Simulation summary

| Compound | Symmetry | System | Functional | Remark | Conduction band minimum below the vacuum level [eV] | experiment |
|---|---|---|---|---|---|---|
| ε-InSe | P-6m2 | sheet, 3 layers | PBE+D3 | - | 4.74 | InSe (layered, R3m): electron affinity 4.45 eV (few layers) |
| monoclinic Bi2Sb2Se3Te3 | Cm | sheet, 2 layers thick | DFT-LDA | doubtful | 5.18 | - |
| NaZnSb | P4/nmm | (100) surface, 11.0 Å film | WC | - | 3.28 | - |
| MgZnTe2 | R3m | (11-20) surface, 8.8 Å film | GGA-PBE | - | 3.05 | - |
| InOCl | Pmmn | sheet, 2 layers | PBE+D3(BJ) | - | 5.13 | - |
| gray tin (Sn) | - | (111) slab, H-passivated thin film, t = 11.3 Å | GGA-PBE | - | 4.33 | - |
| Sn3S5Se | - | sheet | revPBE | doubtful | 5.06 | - |
| rhombohedral ordered CdS0.8Se0.2 (11-20) | R3m | d_slab = 4.2 Å | GGA-PBEsol | - | 3.87 | - |
| hexagonal YSeH (11-20) | P-6m2 | d_slab = 7.6 Å | GGA-PBEsol | - | 3.28 | - |
| rhombohedral MoS2 | - | sheet, 5 layers thick | PBE+D3(BJ) | doubtful | 4.22 | MoS2 (P63/mmc): electron affinity 4 eV |
| InAs | - | (110) film, thickness ≈ 13 Å | GGA-PBE | - | 4.22 | - |
| cubic Cs2PtI6 (111) | Fm-3m | d_slab = 6.5 Å | GGA-PBE | - | 4.40 | - |
| trigonal GaAl2Sb3 (11-20) | P3m1 | d_slab = 4.4 Å | HSE | - | 3.50 | - |
| rhombohedral ZnSnS2 | R3m | sheet, 1 ML | rev-vdW-DF2 | doubtful | 4.50 | - |
| Ba2CaMoO6 | Fm-3m | (110) surface, 6.0 Å film | vdW-DF | - | 2.13 | - |
| ordered GaSe0.625Te0.375 | - | sheet | MS2 | doubtful | 3.78 | - |
| rhombohedral Bi2Te2Se | R3m | sheet, 2 layers thick | DFT-LDA | doubtful | 5.28 | - |
| defect stannite ZnIn2Se4 (101) | - | d_slab = 5.1 Å | PBE+D3 | - | 4.78 | - |
| rhombohedral ordered In0.8Ga0.2P (11-20) | R3m | d_slab = 8.2 Å | r²SCAN | - | 3.84 | - |
| trigonal HgZnSeTe (11-20) | P3m1 | d_slab = 8.5 Å | HSE | - | 3.81 | - |
| trigonal Ga2AlPSb2 (11-20) | P3m1 | d_slab = 6.3 Å | RPBE | - | 4.72 | - |
| monoclinic In2Al2S5O (100) | C2 | d_slab = 4.5 Å | GGA-PBE | - | 5.14 | - |
| zinc blende GaN (110) | - | d_slab = 9.7 Å | r²SCAN | - | 4.20 | GaN (P63mc): electron affinity 4.06 eV (approximate) |
| monoclinic Sn2Si3C2Ge3 (010) | Cm | d_slab = 3.8 Å | DFT-LDA | - | 4.12 | - |
| orthorhombic NaMgF3 (100) | Pnma | d_slab = 8.2 Å | r²SCAN | - | 1.75 | - |
| monoclinic Hf2TiS6 | C2/m | sheet, 2 layers thick | r²SCAN | - | 5.66 | - |
| HfPtS2Te2 | - | sheet | GGA-PBE | doubtful | 4.49 | - |
| tetragonal ordered Sc0.5Al0.5N (110) | P4/mmm | d_slab = 6.4 Å | HSEsol | - | 1.95 | - |
| chalcopyrite CuInSe2 (110) | - | d_slab = 4.1 Å | PBE+D3 | - | 3.92 | CuInSe2 (chalcopyrite, I-42d): electron affinity 4.6 eV (300 K) |
| Na3SbS4 | I-43m | (001) surface, 14.2 Å film | r²SCAN | - | 3.94 | - |
| trigonal MgCd2PAs (11-20) | P3m1 | d_slab = 8.4 Å | DFT-LDA | - | 4.62 | - |
| orthorhombic ordered W0.5Mo0.5Se2 | Pmmn | sheet, 2 layers thick | r2SCAN+rVV10 | - | 3.96 | - |